DFT results

NaCaNiF6 (P-31c) by r²SCAN → largest single-site spin moment (m<sub>max</sub>) 2.220 μ_B
galena (lead sulphide) by GGA-PBEsol → shear modulus (VRH average) 33.17 GPa, Hill Young's modulus E<sub>H</sub> 84.10 GPa, second-order elastic constant C<sub>11</sub> 149.0 GPa, second-order elastic constant C<sub>12</sub> 15.97 GPa, second-order elastic constant C<sub>44</sub> 19.98 GPa [experiment: shear modulus = 31.9 GPa (galena, 298 K, Voigt-Reuss-Hill average), Young's modulus = 71.5 GPa (galena), C11 = 127 GPa (rock salt, 300 K), C12 = 29.8 GPa (300 K), C44 = 24.8 GPa (galena, single crystal, 298 K)]
orthorhombic Ni<sub>5</sub>TlF<sub>12</sub> (No. 65) by r²SCAN → magnetic moment per atom 0.08 Bohr magnetons per atom
orthorhombic NaAuCl<sub>2</sub> (No. 38) by GGA-PBEsol → cell volume per atom 21.5 A^3/atom
tetragonal KMgBi (No. 129) by PET-OMat-S (machine-learned potential) → lowest q = 0 optical phonon frequency ν<sub>opt</sub> (minus sign if imaginary) 50.77 cm⁻¹
tetragonal WNiAl<sub>3</sub> (No. 107), under 2.5 GPa pressure by GGA-PBE → average DOS within approximately ±0.2 eV of the Fermi level 0.629 states/eV per atom
BaAl2TiO6 (P4/mmm), at 1.5 GPa by LAK → calculated smallest direct gap 1.089 eV
In2GaSb3 (P3m1) by PBE+D3 (remark: without LO-TO splitting) → highest Γ-point phonon frequency 212 cm⁻¹
Ta2S5 (Pmmn) by GGA-PBEsol (remark: doubtful) → relative permittivity ε<sub>r</sub> (electronic contribution, averaged over directions) 8.346, direction-averaged n(0) 2.889
orthorhombic HfZrN<sub>2</sub> (No. 43) by DFT-LDA (remark: doubtful: it includes the strain energy of another functional's geometry) → E<sub>form</sub> -2.15 eV per atom
Ga4S2SeTe, 2D slab, +2% in-plane biaxial strain by PBEsol+D3(BJ) → m<sub>h</sub>* (harmonic average over directions) 0.202 m_e, strain energy E<sub>s</sub> 6.216 meV per atom, mean normal membrane stress (tension positive) 1.758 N/m
monoclinic FeAs<sub>4</sub> (No. 15), +1.5% (100) biaxial strain by PW91 (remark: doubtful: the gap is so narrow that the bands may be crossed or inverted) → calculated smallest direct gap 0.302 eV
monoclinic WTi<sub>2</sub>VO<sub>8</sub> (No. 12), +0.5% (010) biaxial strain by PW91 → average DOS within approximately ±0.4 eV of the Fermi level 0.501 states/eV per atom, spin polarisation in the vicinity of the Fermi level 45.07 %, largest single-site spin moment (m<sub>max</sub>) 1.753 μ_B
tetragonal CaPd<sub>2</sub>P<sub>2</sub> (No. 139) by GGA-PBE → cell volume per atom 17.0 A^3/atom
rhombohedral GaAlP<sub>2</sub> (No. 160), applied [0001]–[1-100] shear of +1.2% by GGA-PBEsol → lowest q = 0 optical phonon frequency ν<sub>opt</sub> (minus sign if imaginary) 77.61 cm⁻¹
orthorhombic Sn<sub>2</sub>WMoS<sub>8</sub> (No. 25), -3% (100) biaxial strain by r2SCAN+rVV10 → average DOS within approximately ±0.4 eV of the Fermi level 0.303 states/eV per atom
In<sub>8</sub>Te<sub>4</sub>Se<sub>3</sub>S, isolated sheet, under an in-plane biaxial strain of +3% by PET-MAD-S 1.6 (machine-learned potential) → strain energy E<sub>s</sub> 12.15 meV per atom, mean normal membrane stress (tension positive) 1.629 N/m
orthorhombic Ba<sub>2</sub>PtH<sub>6</sub> (No. 64) by GGA-PBEsol → cell volume per atom 13.9 A^3/atom
orthorhombic Sn<sub>2</sub>SbVO<sub>6</sub> (No. 38) by rev-vdW-DF2 → cell volume per atom 16.0 A^3/atom
rhombohedral CdZnSeTe (No. 160), uniaxial strain ε = +0.5% along [1-100] by HSE06@PBE → calculated bandgap energy 1.51 eV
trigonal Hf<sub>2</sub>TiNb<sub>3</sub>N<sub>6</sub> (No. 156), under uniaxial strain of +3% in the [11-20] direction, other dimensions fixed by DFT-LDA → avg. NN distance r<sub>NN</sub> 2.171 Å, shortest Nb–X distance (X in the first shell) 2.183 Å, d<sub>max</sub> from Nb to its first coordination shell 2.253 Å
orthorhombic indium(III) antimonide (InSb) (No. 59), uniaxial strain ε = -0.75% along [100] by GGA-PBE → cell volume per atom 28.2 A^3/atom [experiment: unstrained InSb (F-43m): volume = 33.85 Å³/atom (diffraction)]
monoclinic rubidium hydroxide (RbOH) (No. 11), +1.6% (001) biaxial strain by B3LYP → calculated smallest direct gap 4.976 eV
tetragonal potassium tetrafluoropalladate(II) (K<sub>2</sub>PdF<sub>4</sub>) (No. 139), -1% (001) biaxial strain by PET-OMat-S (machine-learned potential) → cell volume per atom 17.5 A^3/atom